Crystal	Symmetry	System	Method	Remark	Result	experimental value
GeHf$_2$O$_8$Sn	No. 71	P = 7.5 GPa	PBE	-	calculated minimum direct energy gap 2.251 eV	-
Ge$_2$Ni	No. 164	-	PBE	doubtful	⟨v$_F$⟩ 8.258 10⁵ m/s	-
Ba$_2$O$_6$SnTi	No. 123	biaxially strained by -1% in the (001) plane	LDA	-	calculated band gap E$_g$ 1.45 eV	-
As$_2$Pt	No. 164	initial symmetry P31m	MACE-MPA-0 (machine-learned potential)	doubtful: it includes the strain energy of another functional's geometry	formation energy -0.17 eV atom⁻¹	As2Pt (Pa-3): formation enthalpy = -175.7 kJ/mol (powder, 298 K, torsion effusion decomposition pressures)
CdO$_2$Sn	No. 99	-	HSE06@PBE	-	calculated minimum direct energy gap 1.459 eV	-
TaSi2CGe2	P3m1	-	PET-MAD-S 1.6 (machine-learned potential)	-	compression modulus 118 GPa	-
HfSeTe	No. 156	under uniaxial strain of +1.5% in the [1-100] direction	PBE+D3(BJ)	-	cell volume per atom 26.7 A^3/atom	-
ZrTa2TiSi4	Pmm2	-	PET-OMAD-S (machine-learned potential)	doubtful: it relaxed to a cell whose proportions differ from the given one's by over 8%	lowest zone-center optical phonon frequency (negative if imaginary) 65.28 cm⁻¹	-
GaIn$_2$P$_3$	No. 156	at the lattice parameters of In$_2$GaAs$_3$	HSE06	-	calculated minimum direct energy gap 0.822 eV	-
CuPt	Pm-3m	-	rSCAN	doubtful: it includes the strain energy of another functional's geometry	formation energy -0.12 eV atom⁻¹	-
marcasite FeS$_2$	No. 58	-	GW (G₀W₀@PBE)	doubtful: differences from other cells or methods may come from unequal k-meshes, smearings or other settings	calculated band gap E$_g$ 0.65 eV	-
Co$_3$FeMnNi$_3$	No. 166	biaxially strained by +1.6% in the (0001) plane	PBE	-	density of states within about 0.2 eV of the Fermi energy 1.163 states/eV per atom; spin polarisation of the electronic states near the Fermi level -19.85 %; maximum site-projected spin moment 2.783 μB	-
CoPd	No. 164	biaxially strained by -3% in the (0001) plane	PBE	not the ground state	cell length a 2.608 Å; lattice constant c 8.721 Å; density 10.69 g/cm^3; mean nearest-neighbour (NN) spacing 2.516 Å; shortest Pd nearest-neighbour distance 2.608 Å; maximum distance from Pd to its first-shell neighbors 2.890 Å	-
Al1 Bi2 O6 Ti1	R3	-	SevenNet-l3i5 (machine-learned potential)	-	C$_{44}$ 42.76 GPa; Poisson's ratio (Hill) 0.322; longitudinal wave speed c$_L$ in a polycrystal 4.383 km s⁻¹; polycrystalline shear wave velocity 2.248 km s⁻¹; elastic Debye temperature θ$_D$ 328.2 K	-
TaW2MoS8	Pmm2	-	rev-vdW-DF2	-	density of states within about 0.4 eV of the Fermi energy 0.276 states/eV per atom	-
H$_3$Mg$_3$Sb	No. 221	-	PBEsol	-	calculated band gap E$_g$ 1.35 eV	-